First-principles data

Formula & Symmetry & Theory & Shear modulus [GPa] & Modulus of elasticity in tension [GPa] & experiment \\
\hline
orthorhombic Ca₄SbSe₃ & Immm & r2SCAN+rVV10 & 30 & 74 & - \\
SnGe2Si2 & I-4 & r2SCAN+rVV10 & 52 & 128 & - \\
AlB2-type tantalum diboride & P6/mmm & r2SCAN+rVV10 & 209 & 516 & shear modulus 228 GPa (powder), Young's modulus 550 GPa \\
monoclinic lanthanum metaborate & C2/c & PBEsol & 54 & 142 & - \\
orthorhombic SrGe₆N₈ & Imm2 & r2SCAN & 73 & 181 & - \\
ScTi3S6 & P-1 & r2SCAN & 47 & 115 & - \\
HfMo6S14I4Br2Cl6 & C2/m & r2SCAN+D4 & 9 & 24 & - \\
tetragonal TaIrO₄ & I4₁md & r2SCAN & 88 & 236 & - \\
trigonal Ti₃S₄ & P3̄m1 & r2SCAN+rVV10 & 41 & 100 & - \\
hexagonal Al₂Pt₃La & P6/mmm & r2SCAN & 81 & 208 & - \\
Li9Sr8MgGa8Al12Si2N31 & P1 & r2SCAN & 81 & 200 & - \\
rhombohedral Pt₃Te₂ & R32 & r2SCAN & 38 & 102 & - \\
rhombohedral Cu₃S₂ & R3̄m & PBEsol & 10 & 27 & - \\
orthorhombic VCr₂O₅ & Cmcm & r2SCAN & 97 & 249 & - \\
MoN & Pnma & r2SCAN & 223 & 552 & MoN (P63mc): shear modulus 190 GPa (ultrasonic sound velocities) \\
orthorhombic AcLuS₃ & Pnma & r2SCAN+rVV10 & 36 & 93 & - \\